tetragonal lithium aluminium hydride (LiAlH4) [I41/a], uniaxial [001] strain of +2%, laterally clamped
functional: PBE
electron effective mass: 0.48 electron masses

monoclinic cobalt manganese ruthenium oxide Co3Mn2RuO8 [C2/m]
functional: PBE+U
volume: 11.2 Å³ per atom

trigonal aluminum indium nitride Al5InN6 [P-3m1], +1.8% shear, axes [1-100] and [0001]
functional: LDA
mean distance to the nearest neighbour: 2.032 Å
shortest distance from N to its first shell of neighbours: 1.998 Å
longest distance from N to its first shell of neighbours: 2.255 Å

GaAlO3 [Cm], +4.5% uniaxial strain along [100]
functional: PBE
calculated band gap: 2.88 eV
measured: GaAlO3 (alloy, R-3c): band gap 6.45 eV (film, XPS energy-loss onset)

hexagonal rubidium manganese oxide Rb6MnO4 [P63mc]
functional: PBE+U
formation energy: -1.35 eV per atom

rhombohedral scandium indium telluride Sc2In2Te3 [R-3m]
functional: PET-MAD-S 1.6 (machine-learned potential)
remark: doubtful: it includes the strain energy of another functional's geometry
formation energy: -0.50 eV per atom

cubic intermetallic CoCu2 [Fm-3m]
functional: PBE
remark: without LO-TO splitting
highest zone-center phonon: 240 cm⁻¹

rhombohedral silver niobium sulfide AgNbS3 [R3c]
functional: r2SCAN
hole mass (harmonic mean over directions): 0.780 m_e